First-principles data

Q: What does HSE give for Mg-site Au (Au_Mg) in MgZn3S4 (I-42m) (on 1 of 4 sublattice sites)?
A: The calculated largest spacing between adjacent energy levels near the Fermi level is 2.352 eV, the calculated electronic gap between occupied and empty levels is 0.000 eV and the largest local spin magnetic moment μ_spin is 0.245 μ_B.
In experiments on Zn0.75Mg0.25S (alloy, P63mc), the band gap is 3.95 eV (film, 300 K, optical transmission).